Computed values

Formula & Symmetry & System & Theory & Remark & Result & expt. \\
\hline
monoclinic copper germanium selenide & Cc & - & HSE & doubtful: the result may owe much to the strain of another method's geometry & computed band gap 0.5 eV & band gap = 0.81 eV (300 K, optical absorption edge) \\
cubic double perovskite strontium aluminum niobate & - & under uniaxial strain of +1.6% in the [110] direction, other dimensions fixed & r²SCAN & - & mean nearest-neighbour distance 2.095 Å; shortest Sr–neighbor distance in the first coordination shell 2.753 Å; longest Sr bond length in the first coordination shell 2.798 Å & - \\
trigonal GaIn$_{5}$P$_{6}$ & P31m & - & r²SCAN & - & heat of formation -0.4 eV per atom & - \\
antifluorite Li2Te & Fm-3m & -1.5% biaxial strain in the (001) plane, other dimensions held & SevenNet-0 (machine-learned potential) & - & E$_{strain}$ 1.549 meV per atom; average of the two in-plane principal stresses (tension taken as positive) -0.724 GPa & - \\